1. RbAgHfF6 [Cc]: hybrid DFT (HSE06) calculated electronic band gap 5.5 eV
2. orthorhombic TaPd2 [Immm]: DFT-PBE calculated electronic band gap 0.0 eV
3. cubic MgSiF6 [Fm-3m]: DD-RSH-CAM calculated electronic band gap 15.4 eV
4. orthorhombic CaNiSn [Pnma]: DFT (r2SCAN) calculated electronic band gap 0.0 eV
5. hexagonal TcO3 [P6/mmm]: DFT (r2SCAN) calculated electronic band gap 0.0 eV
6. monoclinic Li6SiS4I2 [Cc]: hybrid DFT (HSE06) calculated electronic band gap 4.4 eV
7. orthorhombic Zn2PN3 [Cmc2_1]: hybrid DFT (HSE06) calculated electronic band gap 4.2 eV; vs measured: optical gap 3.7 eV (at an unstated temperature, by diffuse reflectance spectroscopy, on a powder)
8. Pb2PtO6 [Pnnm]: DFT (r2SCAN) calculated electronic band gap 0.9 eV
9. monoclinic ZrS2Br2 [C2/m]: hybrid DFT (HSE06) calculated electronic band gap 2.3 eV
10. K2MnP2O7 [P1]: r2SCAN+U calculated electronic band gap 4.1 eV
11. trigonal NiB2S2 [P-3m1]: DFT-PBE calculated electronic band gap 0.0 eV
12. monoclinic KCo2O4 [P2_1/m]: hybrid DFT (HSE06) calculated electronic band gap 2.0 eV
13. triclinic ordered In0.5Al1.5Te3 [P1]: hybrid DFT (HSE06) calculated electronic band gap 1.8 eV
14. rhombohedral double perovskite Sr2CrOsO6: hybrid DFT (HSE06) calculated electronic band gap 2.2 eV
15. RbNaTl2Te4 [I422]: hybrid DFT (HSE06) calculated electronic band gap 0.5 eV
16. orthorhombic LaP3O9 [C222_1], start: r²SCAN: GW (G0W0@r2SCAN) calculated electronic band gap 9.1 eV